DFT results

Compound & Space group & System & Theory & Remark & Result & expt. \\
\hline
tetragonal CuInSnSe₄ & I-4, no. 82 & - & DFT (r2SCAN) & - & volume 27.1 Å³ per atom & - \\
Hf3OsCu2 & P-3m1 & (10-11) surface & DFT (PBEsol) & - & surface energy 2.16 J/m² & - \\
rhombohedral BSe & R-3m, no. 166 & - & DFT (r2SCAN) & - & electrons' distance to the next band at their edge 1.03 eV; holes' least distance to the next band, among the states near their edge 0.76 eV; hole mass in the lightest direction 0.29 mₑ; hole mass in the heaviest direction 1.82 mₑ; distance from the holes' edge to the other spin's 0.00 eV; holes' distance to the next band at their edge 0.84 eV & - \\
orthorhombic YSbSe₃ & Pnma, no. 62 & - & r2SCAN+rVV10 & - & bulk modulus 33 GPa & - \\
scheelite-type BaMoO₄ & - & - & hybrid DFT (HSE06) & - & volume 16.9 Å³ per atom & volume = 16.67 Å³/atom (298 K, diffraction) \\
Mn6Co6Ga3Ge & R-3m & - & DFT (r2SCAN) & the magnetic order is undecided & largest atomic moment 3.35 μB; magnetisation 0.72 T; size of the spin polarisation at Fermi level 40 %; lead of parallel spins over the best other order -86 meV per magnetic atom & - \\
Ag2CdSnSe2S2 & C2 & - & r2SCAN+rVV10 & - & density 5.40 g/cm³; energy above competing phases 20 meV/atom; cohesive energy 3.24 eV/atom & - \\
orthorhombic Lu₂NiIn₂Sn₄ (041) surface & Cmmm, no. 65 & no spin & DFT (PBEsol) & - & work function 3.90 eV & - \\
monoclinic Pd₅Ge & C2/m, no. 12 & - & DFT (r2SCAN) & - & bulk modulus 170 GPa & - \\
YInS3 & P21/m & - & an optimally tuned hybrid with spin-orbit coupling & - & computed band gap 3.68 eV & - \\
hexagonal LiU₃O₈ & P-6, no. 174 & - & hybrid DFT (HSE06) & - & computed band gap 3.51 eV & - \\
rhombohedral GaSiSe & R-3m, no. 166 & - & r2SCAN+rVV10 & - & magnetic moment 0.00 μB per atom & - \\
monoclinic Ag₂HgGeTe₃Se & Cm, no. 8 & - & the study of doping limits (r2SCAN+rVV10, against HSE06's band edges) & - & n-type doping limit below the conduction-band bottom 0.09 eV; p-type doping limit above the valence-band top 0.05 eV & - \\
orthorhombic Ti₃InO & Cmcm, no. 63 & - & DFT (r2SCAN) & - & shear modulus 65 GPa; Young's modulus 169 GPa & - \\
monoclinic BaZr(AsO₄)₂ & C2/m, no. 12 & - & derived from HSE06, and from the study of self-trapping (r2SCAN, with the carrier's self-interaction removed), with any spin-orbit correction & - & computed band gap, with any spin-orbit shift, less the depth of the self-trapped hole's level 2.94 eV & - \\
Hf4GaSi & P4/mcc & - & DFT (r2SCAN) & - & bulk modulus 137 GPa & - \\
trigonal Hf₆CN₂ & P-31m, no. 162 & dilute Ge impurity & DFT (r2SCAN) & - & heat of solution of Ge 0.73 eV; heat of solution of Ge at saturation 2.65 eV; change of volume by one atom of Ge 12.4 Å³ & - \\
tetragonal MnPd₅S (001) surface & P4/mmm, no. 123 & - & DFT (r2SCAN) & - & work function 5.31 eV & - \\
spinel CdIn₂O₄ & Fd-3m, no. 227 & - & DD-r2SCANH with spin-orbit coupling & - & computed band gap 3.41 eV & - \\
monoclinic Bi₅Ru₂O₁₂ & C2/m, no. 12 & - & hybrid DFT (HSE06) & - & computed band gap 1.58 eV & - \\
Ti8Sn & I4/mmm & - & r2SCAN+rVV10 & the magnetic order is undecided & largest atomic moment 0.44 μB; magnetisation 0.00 T; size of the spin polarisation at Fermi level 0.00 %; lead of parallel spins over the best other order -2 meV per magnetic atom & - \\
monoclinic FeCo₄Ga (310) surface & C2/m, no. 12 & - & RPBE & - & adsorption energy of O by RPBE -0.034 eV & - \\
orthorhombic Ti₃Ta₂B₆ & Cmmm, no. 65 & - & DFT (r2SCAN) & - & density 8.41 g/cm³; energy above competing phases 2 meV/atom; cohesive energy 7.07 eV/atom; states at Fermi level 0.28 per eV per atom & - \\
tetragonal Te₅O₄F₂₂ (114) surface & I4₁/a, no. 88 & - & r2SCAN+rVV10 & - & surface energy 0.13 J/m² & - \\